Calculated properties

At the DFT-r2SCAN level, monoclinic Ti4Ge3Si in P21/m, No. 11 shows an incompressibility of 141 GPa.
According to r2SCAN+rVV10, monoclinic Cd2Sn2As3P in C2, No. 5 has an incompressibility of 60 GPa.
According to r2SCAN+U, monoclinic lithium chromium diphosphate in C2, No. 5 has an incompressibility of 139 GPa.
According to DFT-r2SCAN, rhombohedral ScInTe3 in R3m, No. 160 has an incompressibility of 23 GPa.
At the r2SCAN+rVV10 level, trigonal lithium strontium orthosilicate in P3121, No. 152 shows an incompressibility of 100 GPa.
According to DFT-r2SCAN, β-gallium sesquiselenide has an incompressibility of 35 GPa. Experimentally, Ga2Se3 (Cc) has a bulk modulus of 51 GPa (powder, high-pressure X-ray diffraction).
At the r2SCAN+rVV10 level, tetragonal Mg7Au2In in P4/mmm, No. 123 shows an incompressibility of 51 GPa.
At the DFT-r2SCAN level, Fe5Co4Ge in C2/m shows an incompressibility of 184 GPa.
At the DFT-r2SCAN level, Sc2CoP in Amm2 shows an incompressibility of 107 GPa.
At the DFT-r2SCAN level, aragonite-type praseodymium orthoborate shows an incompressibility of 121 GPa.
At the DFT-PBEsol level, LaSnBi in Cmcm shows an incompressibility of 57 GPa.
At the r2SCAN+U level, rhombohedral molybdenum(III) fluoride in R-3c, No. 167 shows an incompressibility of 26 GPa.